crystal  symmetry  case  experiment  theory  remark  volume per atom [Å3/atom]
γ-TiCu  -  -  volume 14.22 Å³/atom (diffraction)  PBE  -  14.5
face-centered cubic titanium  -  pressure: 8 GPa  Ti (P63/mmc) at ambient pressure: volume 17.64 Å³/atom (diffraction)  r²SCAN  -  16.3
aluminum (Al)  -  under biaxial strain of -1.5% in the (001) plane  unstrained Al (Fm-3m): volume 16.41 Å³/atom (diffraction)  r²SCAN  doubtful: the k-mesh, or the interpolation on it, may be too coarse  15.6
CaAl2Si2-type BaCd$_2$As$_2$  -  -  -  PBE  -  28.4
Ti$_3$W$_3$Al$_2$  R32  -  -  PBEsol  -  15.5
RbLuS$_2$  R$\bar{3}$m  -  volume 26.25 Å³/atom (293 K, diffraction)  PET-OMAD-S (machine-learned potential)  -  25.4
MoP  P-6m2  at 2 GPa  MoP (P-6m2) at ambient pressure: volume 14.35 Å³/atom (diffraction)  r²SCAN  -  14.3
rock salt tantalum carbide  -  under biaxial strain of +1.6% in the (001) plane  unstrained TaC (Fm-3m): volume 11.04 Å³/atom (diffraction)  PBE  -  11.5
rock-salt LaSe  Fm-3m  -  volume 27.65 Å³/atom (diffraction)  r²SCAN  -  28.5
VTaCP  P$\bar{6}$m2  -  -  r²SCAN  -  15.4
B1 scandium phosphide  -  -  volume 18.74 Å³/atom (diffraction)  PBE  -  18.8
TiNb$_2$Ru$_3$  P4/mmm  -  -  MACE-MPA-0 (machine-learned potential)  -  15.5
WC-type zirconium monotelluride  -  -  volume 23.63 Å³/atom (diffraction)  PBEsol  -  23.3
c-boron phosphide  -  under biaxial strain of +3% in the (001) plane  unstrained BP (F-43m): volume 11.68 Å³/atom (diffraction)  PBEsol  -  12.1
CaAl$_2$C$_2$  P$\bar{3}$m1  -  -  PBEsol  -  12.8
K4BeSb2  R-3m  -  -  PBEsol  -  39.5
chalcopyrite-type LiPN$_2$  -  pressure: 15 GPa  LiPN2 (I-42d) at ambient pressure: volume 9.31 Å³/atom (diffraction)  PET-OMat-S (machine-learned potential)  -  8.6
wurtzite ZnS  P63mc  at 2.5 GPa  ZnS (P63mc) at ambient pressure: volume 19.81 Å³/atom (diffraction)  PET-OMAD-S (machine-learned potential)  -  18.6
bcc gold  -  -  Au (Fm-3m): volume 16.88 Å³/atom (293 K, diffraction)  EAM (force field)  -  17.3
beta-cristobalite silica  I$\bar{4}$2d  -  SiO2 (P3221): volume 12.55 Å³/atom (diffraction)  rigid-ion Morse (force field)  doubtful  17.0
MgBe$_2$N$_2$  P$\bar{3}$m1  +0.5% [0001] uniaxial strain  unstrained MgBe2N2 (P-3m1): volume 7.70 Å³/atom (diffraction)  TPSS  -  7.7
lutetium (Lu)  P6$_3$/mmc  pressure: 1.5 GPa  Lu (P63/mmc) at ambient pressure: volume 29.50 Å³/atom (diffraction)  PBE+D3  -  26.9
C15 YIr2  Fd-3m  -  volume 17.75 Å³/atom (diffraction)  WC  -  17.6
carbon (C)  R$\bar{3}$m  under biaxial strain of +2.4% in the (0001) plane  unstrained C (Fd-3m): volume 5.67 Å³/atom (diffraction)  LDA  -  9.3
molybdenum (Mo)  -  pressure: 2.5 GPa  Mo (Im-3m) at ambient pressure: volume 15.58 Å³/atom (diffraction)  r²SCAN  -  15.5
face-centered cubic lanthanum  -  -  volume 37.03 Å³/atom (diffraction)  PBEsol  -  34.2
Si$_2$CSn  Fmm2  -1% [001] uniaxial strain  -  rev-vdW-DF2  -  19.0
InAl$_2$N$_3$  P3m1  under biaxial strain of -1.5% in the (0001) plane  -  PET-MAD-S 1.6 (machine-learned potential)  -  11.8
B2 ruthenium aluminide  -  -  volume 13.39 Å³/atom (diffraction)  optB88-vdW  -  13.5
K$_4$BeP$_2$  R$\bar{3}$m  -  volume 32.36 Å³/atom (diffraction)  PET-OMAD-S (machine-learned potential)  -  31.3
Zn$_3$S$_2$Se  I$\bar{4}$m2  -  -  PBEsol  -  20.3
rock salt scandium nitride  Fm$\bar{3}$m  under biaxial strain of -2.4% in the (001) plane  unstrained ScN (Fm-3m): volume 11.46 Å³/atom (diffraction)  AM05  -  10.8